Compound & Symmetry & Functional & Remark & Maximum zone-center phonon frequency (no LO-TO splitting) [cm⁻¹] & experiment \\
\hline
F$_2$Nb$_2$O$_6$Zr & Cmm2, #35 & r2SCAN & without LO-TO splitting & 949 & - \\
NaSbO3 & Fd-3m & r2SCAN & without LO-TO splitting & 823 & - \\
valentinite (antimony(III) oxide) & - & r2SCAN+rVV10 & without LO-TO splitting & 705 & highest zone-centre phonon = 683.3 cm⁻¹ (powder, Raman) \\
Bi(C$_2$O$_4$)(OH) & Pnma, #62 & HSE06 & without LO-TO splitting & 3742 & - \\
Cs$_2$F$_6$GaNa & Fm$\bar{3}$m, #225 & r2SCAN & without LO-TO splitting & 495 & - \\
PbTe$_3$Tl$_4$ & I4/mcm, #140 & r2SCAN+rVV10 & without LO-TO splitting & 102 & - \\
LuNaTe$_2$ & R$\bar{3}$m, #166 & r2SCAN+rVV10 & without LO-TO splitting & 165 & - \\
GeLi$_2$O$_4$Rb$_2$ & P$\bar{1}$, #2 & HSE06 & without LO-TO splitting & 775 & - \\
orthorhombic sodium tantalum oxide & Pnma, #62 & r2SCAN & without LO-TO splitting & 949 & - \\
bismuth selenoiodide (BiSeI) & C2/m, #12 & r2SCAN+rVV10 & without LO-TO splitting & 178 & BiSeI (Pnma): highest zone-centre phonon = 181 cm⁻¹ (film, Raman) \\
YB3O6 & Pbcn & r2SCAN+rVV10 & without LO-TO splitting & 1560 & - \\
rhombohedral cesium germanium trichloride & R3m, #160 & r2SCAN+rVV10 & without LO-TO splitting & 228 & highest zone-centre phonon = 237 cm⁻¹ (powder, unpolarised Raman) \\
rubidium hexatitanate (Rb$_2$Ti$_6$O$_{13}$) & C2/m, #12 & HSE06 & without LO-TO splitting & 925 & - \\
LiPSr & Pnma, #62 & r2SCAN+rVV10 & without LO-TO splitting & 382 & - \\
AlGeNaO$_4$ & I$\bar{4}$, #82 & r2SCAN & without LO-TO splitting & 889 & - \\
Cl$_4$InTl$_3$ & P4mm, #99 & r2SCAN+rVV10 & without LO-TO splitting & 180 & - \\
ThCu2P2 & P-3m1 & r2SCAN+rVV10 & without LO-TO splitting & 340 & - \\
C$_4$O$_6$Y$_2$ & C2/m, #12 & r2SCAN+rVV10 & without LO-TO splitting & 1859 & - \\
F$_6$HfNaRb & Pna2$_1$, #33 & r2SCAN & without LO-TO splitting & 593 & - \\
AlGeNaSe$_4$ & I222, #23 & r2SCAN+rVV10 & without LO-TO splitting & 399 & - \\
ClO$_6$RbSb$_4$ & P6/mmm, #191 & r2SCAN+rVV10 & without LO-TO splitting & 752 & - \\
ordered PbBr$_{0.5}$Cl$_{1.5}$ & Pn$\bar{3}$m, #224 & r2SCAN+rVV10 & without LO-TO splitting & 194 & - \\
Bi$_3$Br$_2$O$_4$Tl & Amm2, #38 & r2SCAN & without LO-TO splitting & 540 & - \\
half-Heusler RhSbTi & F$\bar{4}$3m, #216 & r2SCAN & without LO-TO splitting & 230 & - \\
Ca$_2$O$_6$PdTi & C2/m, #12 & r2SCAN & without LO-TO splitting & 718 & - \\
Nb$_3$ScSe$_8$W & P6$_3$/mmc, #194 & r2SCAN & without LO-TO splitting & 325 & - \\
Ge$_2$PdS$_2$Se$_2$ & P2/m, #10 & r2SCAN+rVV10 & without LO-TO splitting & 384 & - \\
K6PdTe2 & P-62m & r2SCAN+rVV10 & without LO-TO splitting & 150 & - \\
ClF$_6$HK$_2$ & P4/mbm, #127 & HSE06 & without LO-TO splitting & 1371 & - \\
F$_4$SrTl$_2$ & I4/mmm, #139 & HSE06 & without LO-TO splitting & 337 & - \\
MgO$_6$Pb$_2$Te & R3, #146 & r2SCAN & without LO-TO splitting & 747 & MgO6Pb2Te (Fm-3m): highest zone-centre phonon = 761 cm⁻¹ (powder, Raman) \\
O$_6$ScSr$_2$Ta & I4/m, #87 & r2SCAN & without LO-TO splitting & 841 & - \\